Computed values

GeO4Sr2 (#139) was studied in DFT (r2SCAN), where its ΔH_f equals -2.7 eV per atom.
GeInSb (#198) (in the AuGeSb lattice) was studied in HISS, where its N(E) within ~0.4 eV of E_F equals 0.462 states/eV per atom.
Within vdW-DF-cx, Se5V2 (#11) is found to have a N(E) within ~0.4 eV of E_F of 0.496 states/eV per atom, a degree of spin polarisation around E_F of 50.65 % and a maximum local spin moment of 1.213 Bohr magnetons.
ClF3PdRb2 (#38) (shear strain of +2.25% between the [001] and [010] directions) was studied in rSCAN, where its calculated bandgap equals 2.0 eV.
Within DFT-PBEsol, B6Y (#221) (remark: without LO-TO splitting) is found to have a highest-frequency Γ mode without LO–TO splitting of 1364 cm⁻¹.
Within MACE-MPA-0 (machine-learned potential), CrWMo2Pt8 (I4/mmm) is found to have a V/N of 15 Å³/atom.
I6KLaTl2 (#146) was studied in DFT-PBEsol, where its harmonic average of the effective mass of holes over crystal directions equals 0.919 m_0, its G_VRH equals 2.45 GPa, its VRH Young's modulus equals 6.85 GPa, its C11 equals 17.24 GPa and its C12 equals 13.54 GPa.
PbSi3CGe3 (Amm2) (+1.5% biaxial strain in the (010) plane) was studied in DFT-PBEsol, where its V/N equals 19 Å³/atom.
Within hybrid DFT (HSE06), AgHfZn2 (#216) is found to have a calculated bandgap of 0.0 eV.
Lu3N4Nb (#65) (in the Sc3NbN4 lattice) was studied in DFT-PBEsol, where its resistivity ρ at 300 K equals 15 micro-ohm cm.
Cl2F2V (#13) (external pressure of 4.5 GPa) was studied in r2SCAN+D3(BJ), where its lowest ω_opt(Γ) (< 0 if imaginary) equals 89.32 cm⁻¹.
Within DFT-PBEsol, CsI6In2La (#146) is found to have an incompressibility of 10 GPa.
Al2Mn3Nb (#123) (in the HfAl2Mn3 lattice) was studied in DFT-PBEsol (remark: doubtful: it relaxed to a cell whose proportions differ from the given one's by over 8%; without LO-TO splitting), where its highest-frequency Γ mode without LO–TO splitting equals 318 cm⁻¹.
Within DFT (r2SCAN), chalcopyrite AgInS2 (-3% (001) biaxial strain) is found to have a V/N of 24 Å³/atom. When unstrained AgInS2 (I-42d) is measured, the volume is 24.16 Å³/atom (diffraction).
HfZrRh2Sb2 (R3m) was studied in DFT-PBEsol, where its harmonic average of the effective mass of holes over crystal directions equals 0.407 m_0, its G_VRH equals 69.36 GPa, its VRH Young's modulus equals 181.0 GPa, its C11 equals 248.6 GPa and its C12 equals 108.6 GPa.
CdSiSr (#194) (in the SrZnSi lattice) was studied in SCAN, where its N(E) within ~0.2 eV of E_F equals 0.310 states/eV per atom.
Mo2RhIr (Pmmm) was studied in GAM, where its V/N equals 15 Å³/atom.
Within rVV10, BiSb3Te6 (#8) is found to have a ΔH_f of -0.1 eV per atom.
Within DFT (r2SCAN), AuPd (#8) is found to have a N(E) within ~0.4 eV of E_F of 0.871 states/eV per atom, a highest phonon frequency at q = 0 for the cell used in the calculation of 183.5 cm⁻¹ and a mixing enthalpy (reference states: Pd and Au, both in space group P63/mmc) of -97.59 meV/atom.
ordered Sr0.5Ca0.5Br (#166) was studied in vdW-DF3-opt2, where its V/N equals 38 Å³/atom.
Within r2SCAN+D3(BJ), InPtV6 (#200) is found to have a V/N of 14 Å³/atom.
Within PET-OMat-S (machine-learned potential), CuLa2S5Sb (#46) is found to have a ΔH_f of -1.3 eV per atom.
Within BEEF-vdW, AgSi2SrZn2 (#164) is found to have a ΔH_f of -0.1 eV per atom.
MgCdInBi (Pmmm) was studied in hybrid DFT (HSE06), where its V/N equals 26 Å³/atom.